EAM (force field) gives face-centered cubic Ti a cell volume per atom of 17.9 Å3/atom. Experiment gives Ti (P63/mmc) a volume of 17.66 Å³/atom (diffraction).

PET-OMat-S+D3(BJ) (machine-learned potential) gives C$_2$H$_{12}$Ga$_2$N$_2$ (P2$_1$/c) a cell volume per atom of 9.6 Å3/atom.

r2SCAN+rVV10 predicts that C$_{18}$H$_{10}$Br$_2$N$_2$O$_4$ (P2$_1$/c) has a cell volume per atom of 10.9 Å3/atom. Measurements on it find a volume of 11.16 Å³/atom (300 K, diffraction).

PET-MAD-S 1.6 (machine-learned potential) predicts that Ag$_2$CdSiS$_2$Se$_2$ (C2) (ε$_{biax}$ = +0.8% in the (001) plane) has a cell volume per atom of 24.0 Å3/atom.

MS2 gives Ba$_2$TlPCl$_2$ (P$\bar{6}$m2) a cell volume per atom of 34.7 Å3/atom.

r²SCAN gives LaSH (P-6m2) a cell volume per atom of 18.3 Å3/atom.

SevenNet-0 (machine-learned potential) predicts that Li$_4$Pb$_2$S$_5$O (Cm) has a cell volume per atom of 21.1 Å3/atom.

PET-OMat-S (machine-learned potential) gives U$_2$Rh$_2$Sn (P4/mbm) a cell volume per atom of 20.7 Å3/atom.